Formula & Symmetry & Case & Theory & Remark & Result & measured \\
\hline
rock-salt ScS & Fm-3m & +1.5% biaxial strain in the (110) plane, other dimensions held & PBEsol & without LO-TO splitting & top optical phonon 311 cm-1 & - \\
trigonal ordered In0.5Ga0.5P & P3m1 & +1.2% biaxial strain in the (0001) plane & GW (G0W0 from LDA) & - & calculated smallest direct gap 1.137 eV & unstrained In0.5Ga0.5P (alloy, F-43m): band gap = 1.9 eV (295 K) \\
Ni6WO12 & R-3 & - & r2SCAN & - & largest spin moment on one atom 1.080 μB & - \\
trigonal SnGe11 & P3m1 & - & PET-MAD-S 1.6 (machine-learned potential) & - & shear modulus (Hill average) 34.49 GPa; Young's modulus (Hill average) 86.05 GPa; elastic constant C11 104.9 GPa; elastic constant C12 36.57 GPa; elastic constant C13 24.72 GPa; elastic constant C33 129.8 GPa & - \\
orthorhombic ordered Sn0.75Si0.25O2 & Immm & - & revPBE & - & lowest optical phonon at the zone centre (negative if imaginary) 96.08 cm⁻¹ & - \\
tetragonal PbZnO2 & P4mm & +1.2% uniaxial strain along [110] & rVV10 & - & calculated band gap 1.6 eV & - \\
orthorhombic AuSn8Sb & C222 & -1.6% biaxial strain in the (001) plane & PBE & - & energy relative to the unstrained cell 2.081 meV/atom; mean in-plane stress, positive in tension -0.637 GPa & - \\
In4PAs3 & Pmm2 & +1.2% biaxial strain in the (001) plane & PET-MAD-S 1.6 (machine-learned potential) & - & volume 28 Å³/atom & - \\
YPbPSe & P4/mmm & - & PBE & - & bulk modulus 66 GPa & - \\
orthorhombic HfSnO4 & Cmmm & +2.4% biaxial strain in the (001) plane, other dimensions held & PBE0@PBE & - & calculated band gap 4.5 eV & - \\
monoclinic Au2Ni3Sn2 & Cm & - & PET-OMat-S (machine-learned potential) & without LO-TO splitting & top optical phonon 237 cm-1 & - \\
orthorhombic Ga3As2Sb & Imm2 & on the lattice of In3As2Sb & PET-OMat-S (machine-learned potential) & - & bulk modulus 17 GPa & - \\